Simulation summary

BI3 [P63/m], at 8 GPa
functional: rVV10
mean atomic volume: 27.6 A^3/atom
measured: BI3 (P63/m) at ambient pressure: volume = 38.48 Å³/atom (diffraction)

Ru2O3 [Immm]
functional: vdW-DF3-opt2
mean atomic volume: 11.1 A^3/atom